Ba2AuO3 [C2/m, #12]; r2SCAN with independent particles and r2SCAN's gap; ε_∞ (IPA): 5.66; spread in the absorption edge across light polarizations: 0.49 eV
YHg3 [Pm-3m, #221]; r²SCAN; volume per atom: 23.9 Å³ per atom [expt.: YHg3 (P63/mmc): volume 22.56 Å³/atom (diffraction)]